Simulation summary

1. NiPdGe₂ [P2₁/m, no. 11], under biaxial strain of +4.5% in the (010) plane: PET-OMAD-S (machine-learned potential) energy relative to the unstrained cell 15.82 meV/atom, mean in-plane stress, positive in tension 3.840 GPa
2. Ni₃Pd₂IrFe₂ [Pmm2, no. 25]: LDA net moment 1.12 μB per atom
3. Ag₂ReCl₆ [R3̄, no. 148]: rSCAN (remark: not the ground state) net moment 0.33 μB per atom
4. Eu3Ga3Sn4 [I-43d]: PBE+U lattice constant a 10.29 Å
5. cubic barium metatitanate [Pm3̄m, no. 221]: PBE volume 13.0 Å³ per atom [measured: volume 12.86 Å³/atom (diffraction)]
6. CoFeB₂ [P2₁/m, no. 11], uniaxial strain ε = +2% along [100]: PBE density of states within about 0.2 eV of the Fermi level 0.641 states/eV per atom, spin polarisation near the Fermi level -66.95 %, largest spin moment on one atom 1.113 μB, energy relative to the unstrained cell 2.940 meV/atom, uniaxial stress, positive in tension 5.988 GPa
7. V₃ZrSi₄ [Pm, no. 6]: LDA (remark: doubtful: it includes the strain energy of another functional's geometry) energy of formation -0.51 eV per atom
8. LiInTe2 [Imma]: r2SCAN (remark: doubtful: it includes the strain energy of another functional's geometry) energy of formation -0.62 eV per atom
9. CdSn5O6 [P4mm]: revPBE (remark: doubtful: it includes the strain energy of another functional's geometry) energy of formation -1.03 eV per atom
10. MoW₂ [P3̄m1, no. 164], under biaxial strain of -1.5% in the (0001) plane: EAM (force field) lowest optical phonon at the zone centre (negative if imaginary) 147.7 cm⁻¹
11. Al₅InN₅Sb [P3m1, no. 156]: PBE+D3(BJ) (remark: doubtful) density of states within about 0.4 eV of the Fermi level 0.136 states/eV per atom
12. InAlN₂ [Pmma, no. 51]: rev-vdW-DF2 calculated band gap 0.66 eV [measured: Al0.5In0.5N (alloy, wurtzite, P63mc): optical gap 2.56 eV (film, sputtered on sapphire, degenerate n-type 10^20-10^21 cm-3, Burstein-Moss shifted)]
13. NaCl-type silver monochloride, +4.5% shear, axes [001] and [110]: GW (G0W0 from PBE) calculated band gap 2.08 eV [measured: unstrained AgCl (Fm-3m): band gap 3.3 eV (approximate)]
14. NiCo₃Si₈ [I4/mmm, no. 139], under biaxial strain of +1.5% in the (001) plane: SevenNet-l3i5 (machine-learned potential) volume 13.0 Å³ per atom
15. MoZrN₂ [R3̄m, no. 166]: MACE-MPA-0 (machine-learned potential) (remark: without LO-TO splitting) top optical phonon 430 cm⁻¹
16. Sc3Al2N5 [R-3m]: LDA calculated smallest direct gap 1.167 eV
17. ReNbS₄ [P6̄m2, no. 187]: LDA density of states within about 0.2 eV of the Fermi level 0.746 states/eV per atom
18. AgLuOSe [I4₁md, no. 109]: PBEsol energy of formation -1.50 eV per atom
19. HfSSe, free-standing 2D crystal, in-plane strain: +2.25%, biaxial: PBE (remark: doubtful) ionization potential 5.97 eV
20. AlScLa₂O₆ [R3̄, no. 148]: PBEsol static permittivity 33.7
21. tin triphosphide [R3̄m, no. 166], uniaxial strain ε = +4.5% along [0001]: PBE lattice constant a 7.392 Å, lattice constant c 11.26 Å, density 3.958 g/cm³, mean distance to the nearest neighbour 2.349 Å, shortest distance from Sn to its first shell of neighbours 2.707 Å, longest distance from Sn to its first shell of neighbours 3.042 Å [measured: unstrained SnP3 (R-3m): a = 7.367 Å (XRD), density 4.1 g/cm³ (273 K)]
22. PtSnS₂Te₂ [P2/m, no. 10]: TPSS density of states within about 0.2 eV of the Fermi level 0.221 states/eV per atom
23. trigonal platinum dibismuthide [P31m, no. 157]: MACE-MPA-0 (machine-learned potential) volume 27.2 Å³ per atom [measured: PtBi2 (Pa-3): volume 25.08 Å³/atom (diffraction)]
24. WC-type NbN [P-6m2]: PET-OMat-S (machine-learned potential) lowest optical phonon at the zone centre (negative if imaginary) 522.4 cm⁻¹